DFT-PBE run on AgAlSn (space group I4mm) (remark: doubtful) finished: density of states within about 0.2 eV of the Fermi level = 0.445 states/eV per atom, mean Fermi velocity = 10.17 10⁵ m/s
DFT-PBEsol run on ordered Hf0.5Ti0.5N (space group P4/mmm), biaxial ε∥ = +1%, (100) plane finished: lattice constant c = 4.411 Å, density = 9.957 g/cm³, mean distance to the nearest neighbour = 2.193 Å, shortest distance from Ti to its first shell of neighbours = 2.193 Å, longest distance from Ti to its first shell of neighbours = 2.206 Å, strain normal to the (100) plane = -0.603 %
GLLB-SC run on AsTaO4 (space group Cmmm) finished: mean electron mass = 0.48 electron masses
DFT-PBE run on A15 V3Sb finished: energy of formation = -0.22 eV per atom
vdW-DF-C09 run on AuAg7InPb (space group Pm) finished: density of states within about 0.2 eV of the Fermi level = 0.295 states/eV per atom
DFT (LDA) run on YPb3 (space group Pm-3m) finished: Poisson's ratio (Hill average) = 0.394, longitudinal speed of sound in a polycrystal = 2.716 km/s, transverse speed of sound in a polycrystal = 1.136 km/s, elastic Debye temperature = 127.5 K
DFT-r2SCAN run on Al3B5N8 (space group Cm) finished: mean electron mass = 0.40 electron masses
MACE-MPA-0 (machine-learned potential) run on Hf2Ti2CrN5 (space group Imm2) finished: energy of formation = -1.51 eV per atom
DFT-PBE run on SnWO5 (space group Pmn21) finished: energy of formation = -1.78 eV per atom
revPBE run on zirconium monosilicide (space group Cmmm), input structure: Cmmm, No. 65 finished: volume = 18.6 Å³ per atom [experiment: ZrSi (Cmcm): volume = 17.49 Å³/atom (diffraction)]
DFT-r2SCAN run on PbZr3O4F6 (space group Fm-3m), 16 GPa finished: lowest optical phonon at the zone centre (negative if imaginary) = 75.38 cm⁻¹
DFT-r2SCAN run on GeSb2Se2Te2, 2D sheet, uniaxial ΔL/L0 = -2% along the in-plane direction orthogonal to a shortest lattice vector (remark: doubtful) finished: electron affinity = 3.96 eV
DFT-PBEsol run on ordered ReSe1.5S0.5, 2D sheet, biaxially strained in plane by +0.75% finished: mean distance to the nearest neighbour = 2.425 Å, height between the outermost atoms = 3.586 Å, shortest distance from Se to its first shell of neighbours = 2.428 Å, longest distance from Se to its first shell of neighbours = 2.627 Å
rev-vdW-DF2 run on As4S4TeSe (space group Imm2), -1.5% axial strain in the [100] direction finished: energy relative to the unstrained cell = 1.505 meV/atom, uniaxial stress, positive in tension = -1.171 GPa
DFT (LDA) run on ZrSiGe2 (space group Pmm2) finished: lowest optical phonon at the zone centre (negative if imaginary) = -75.89 cm⁻¹
DFT-PBE run on Li3PS2Se2 (space group Fmm2) finished: lattice constant a = 9.013 Å, lattice constant b = 9.185 Å, lattice constant c = 8.461 Å, density = 2.597 g/cm³, mean distance to the nearest neighbour = 2.272 Å, shortest distance from P to its first shell of neighbours = 2.069 Å